r²SCAN gives an O atom (bonded to 1 In and 2 Ga; 2.94 Å from the defect) at an O vacancy holding one H (charge +1; as H on metal; the missing O was bonded to 2 In, 1 Ga and 1 Zn; nearest metals Ga at 1.8 Å, Zn at 2.3 Å, In at 2.6 Å, In at 2.9 Å and In at 3.1 Å) in amorphous mixed oxide of indium, gallium and zinc in the atomic proportions 3:1:1 (remark: not checked against measurements; a learned potential made the glass; without the cell's charged background, about 0.2 eV higher per unit of positive charge; with the core hole its sign may differ) an initial-state O 1s core-level shift (CLS) from the mean O binding energy in the defect-free film of 0.19 eV and an initial-state O 1s core-level binding energy shift relative to the same atom in the defect-free structure of 0.16 eV.
In experiments on PtAl2 (Fm-3m) at ambient pressure, a = 5.923 Å (polycrystal, XRD). RPBE gives platinum dialuminide (Fm3̄m) (fluorite-type lattice, constant equitriaxial tensile stress σ = 2 GPa) a unit cell dimension a of 6.010 Å.
r²SCAN ΔSCF on r²SCAN+rVV10 geometries predicts that a C atom (in CO; bonded to O, and to Al of the surface) of the adsorbed product of the step Co(C5H5)(CO)* → Co(C5H5)* + CO* (earlier: CoCp(CO)2 dissociates at its bond to CO) on bare (111)-oriented aluminum surface (coverage = 0.91/nm2) (remark: not checked against measurements; the product may have lower forms) has a C 1s binding energy plus the adsorbate-free surface's work function, minus the 1s binding energy of C bonded to O and Co in gas-phase CoCp(CO)2 of -3.00 eV, an initial-state part of the C 1s shift (relative to C bonded to O and Co in gaseous CoCp(CO)2, after adding the adsorbate-free surface's work function) of 0.62 eV and a final-state (screening) part of the C 1s shift (relative to C bonded to O and Co in gaseous CoCp(CO)2, after adding the adsorbate-free surface's work function) of -3.62 eV.
PBE0-D3(BJ)/SMD//B3LYP-D4 with 12 explicit outer waters gives the aqueous equilibrium [Pd(C2HO4)(H2O)3]⁺ ⇌ [Pd(C2O4)(H2O)2] + H2O + H⁺ (ligand, in any protonation state: oxalate) (remark: the same calculation in ωB97M-V/SMD missed its lab check; the method's mean absolute error on like measurements is 2.2 log units) a −log₁₀ Ka (T = 25 °C) of -4.4.
harmonic transition-state theory on rev-vdW-DF2 predicts that the reaction Ru(CO)4* → Ru(CO)3* + CO* on Ru/Si-terminated CsCl-type RuSi(110) precovered with 16.5 Ru per nm² (slab area 0.97 × 10⁻¹⁴ cm² per cell) (remark: this method missed its lab check on clean surfaces' barriers; the program warned about an electronic state; an adsorbed state may be short-lived; it may split as it lands; may be too fast, as any rise to the separated fragments isn't counted) has a decadic logarithm of the forward rate coefficient in s⁻¹ at 200 °C of 12.5, a decadic logarithm of the forward rate coefficient in s⁻¹ at 300 °C of 12.5 and a decadic logarithm of the forward rate coefficient in s⁻¹ at 400 °C of 12.6.
r²SCAN+rVV10 gives initially clean anatase TiO₂(001) after substitution of 7.0 O atoms per nm², each by 2 Br (periodic surface cell, 1.28 nm² in area) (remark: a rebuilt layer, which a real surface needn't reach; the starting surface has a lower form) a Q_Bader (mean, before modification) of surface Ti that ends up bonded to 1 added Br of 2.32 e, a post-modification mean Bader charge of surface Ti bound to 1 added Br of 2.24 e, a mean Ti–O back-bond length before modification, for back bonds that stay intact, surface Ti bonded to 1 of the added Br of 1.936 Å and a ⟨d(Ti–O)⟩ of the intact back bonds after modification for surface Ti bonded to 1 of the added Br atoms of 1.905 Å.
LAK on r²SCAN geometries gives an H atom (neighbours Zn at 1.75 Å (which has 3 O), Zn at 1.80 Å (3 O), In at 2.10 Å (5 O); nearest O at 2.67 and 2.69 Å) at an O vacancy holding two H (charge 0; as two H on metals; the missing O was bonded to 1 In and 3 Zn; nearest metals Zn at 1.9 Å, Zn at 2.0 Å, In at 2.1 Å, Zn at 2.7 Å and Zn at 2.9 Å) in indium zinc oxide (amorphous, 1 In per 2 Zn) (remark: such values missed their lab check, which had only other elements; a learned potential made the glass) a NQCC C_Q for ²H of -0.038 MHz and an asymmetry parameter of the nuclear quadrupole interaction of 0.71.
LAK on r²SCAN geometries predicts that InGaZnO₄:Ta (R3m, 11.1% substitution on the Ga site, [Ta] = 1.4×10²¹ cm⁻³) (layered Ga/Zn ordering, periodically repeated neutral impurities of Cs symmetry, r2SCAN lattice of the pure host crystal, spin-orbit coupling not included) (remark: the same calculation in HSE06 missed its lab check; another form is close in energy, and other methods may prefer it) has a ΔEBM (pristine host, rigid-band model, equal electron density) of 1.854 eV, an optical effective mass of the undoped host in the rigid-band approximation at the same electron concentration of 0.627 m₀ and an unscreened intraband plasma energy ħω_p of the dopant-free host with the Fermi level rigidly shifted to the same electron density of 2.45 eV.
PBEsol ΔSCF on r²SCAN geometries predicts that a complex of an oxygen vacancy and a substitutional titanium impurity at the hafnium site in hafnium orthosilicate (I4₁/amd) (charge +2, atom: Ti with 7 O at 1.86 to 2.33 Å, part of the defect) (remark: such values missed their lab check, which had only other elements; less sure, as charge may have moved towards the hole) has a ΔEB(Ti 2p) relative to Ti_Hf (q = 0) of 0.57 eV.
r²SCAN ΔSCF on r²SCAN+rVV10 geometries predicts that an O atom (in C2H6InO3; bonded to 2 O) of the adsorbed product of the step O-InMe2* + O3 → O-InMe(CH2-OOOH)* (earlier: InMe3 binds at O-H and loses Me as CH4) on hydroxylated (111)-oriented slab of bixbyite In₂O₃ with 3.4 bridged OH groups per nm² (coverage = 0.56/nm2) (remark: its lab check passed, but had no case like this; the product may have lower forms) has an initial-state component of the O 1s binding energy shift with respect to the substrate line of 4.73 eV.
LAK on r²SCAN geometries gives an O atom (bonded to 2 Ga and 1 Zn; 3.33 Å from the defect) at an O vacancy holding one H (charge -1; as H on metal; the missing O was bonded to 2 Ga and 1 Zn; nearest metals Ga at 1.5 Å, Ga at 1.7 Å, Zn at 2.3 Å, Ga at 3.2 Å and Ga at 3.3 Å) in amorphous In-Ga-Zn oxide (In:Ga:Zn = 1:3:2) (remark: such values missed their lab check; a learned potential made the glass; metals trap two of the electrons, and in HSE06 such forms are almost never as stable as charge +1) a C_Q (e²qQ/h) of ¹⁷O of 4.09 MHz.
PBEsol on HSE06 geometries predicts that a complex of copper in an interstitial position and a substitutional lutetium impurity at the hafnium site in monoclinic hafnia (P2₁/c) (charge -1, spin 1/2, about C1 symmetry, nucleus: Hf with 7 O at 2.08 to 2.30 Å and 1 Cu at 2.59 Å, 2.59 Å from the atom with the most spin) (remark: this charge is never the stable one) has an integrated spin magnetization in the atom's Voronoi volume of 0.141 electrons.